Computed values

HSE06 with spin-orbit coupling where it matters, averaged at 300 K, over all directions predicts that orthorhombic LiInGaAsS2 (Imm2) has an avg. mh* at the HSE06 level of 0.53 m0.
G0W0@r²SCAN, before the exciton gives tetragonal CaHgTi2O6 (I-42m) a calculated G0W0 band gap without excitonic effects of 2.69 eV.
r²SCAN+rVV10 predicts that PrNdTe2 (P-3m1) has an Ep,mid/Ep,max of the three principal plasma energies of 0.77, a fraction of incident solar radiation absorbed by a flat surface of 59 %, a Q_LSP (−ε′/ε″) at 800 nm of 0.12, a reflectivity at 800 nm of 46 % and a variation of reflectance R with polarisation at 800 nm of 0 points.
r²SCAN+DMFT at 600 K with a fixed double counting gives CoCu3 (P-6m2) (double counting: fixed, bands: r2scan, kelvin: 600) a resistivity change with the assumed scattering rate scaled by 0.1 of 51 %.
r²SCAN gives Zr2OsIrSb2 (P-4m2) a net magnetization of 0.00 μ_B/atom.
phonons alone in PBEsol, at 300 K predicts that YCu2 (Imma) has an electronic mean free path ℓ at T = 300 K of 5.9 nm.
r²SCAN+rVV10 gives tetragonal Ba4PdSb2 (I-42d) a modulus of rigidity (G) of 16 GPa and a Young's modulus of 40 GPa.
r²SCAN predicts that 6H-perovskite Ba3CaRu2O9 has a cell volume per atom of 14.7 Å3/atom. Measurements on it find a volume of 14.60 Å³/atom (diffraction).
r²SCAN+rVV10 gives TcN (F-43m) a cell volume per atom of 11.7 Å3/atom.
Boltzmann equation in r²SCAN+U gives CuCrO2 (R-3m) (temperature: 300) a mean phonon Γ/ω at 300 K (r2SCAN+U BTE) of 0.95 % and a coherence fraction κC/κL at 300 K (r2SCAN+U, BTE) of 0.23 %.
r²SCAN gives orthorhombic Cu3Si (tricopper silicide) (Pmmn) a cell volume per atom of 11.6 Å3/atom.
r²SCAN predicts that melilite-type La2Be2GeO7 (temperature: 300) has a κph ∥ c (300 K, BTE, r2SCAN) of 7.31 W/mK.
r²SCAN+D4 gives a (0001) slab of rhombohedral Pt3Se4 (R-3m) a γ_surf of 0.27 J/m^2.
r²SCAN+rVV10 gives cubic Y4MgAg3 (Im-3m) a cell volume per atom of 24.3 Å3/atom.
r²SCAN+rVV10 predicts that tetragonal Y3Sb2Te3 (I4/mmm) has a B0 of 59 GPa.
HSE06 predicts that tetragonal In4GaP5 (I-4m2) has a calculated minimum direct band gap of 1.48 eV, a calculated band gap in the presence of spin-orbit coupling of 1.44 eV, a density of 4.62 g/cm3 and a decomposition energy ΔEd (compound minus competing phases) of 17 meV per atom. In experiments on Ga0.2In0.8P (alloy, F-43m), the band gap is 1.54 eV (single crystal, 300 K, direct, absorption).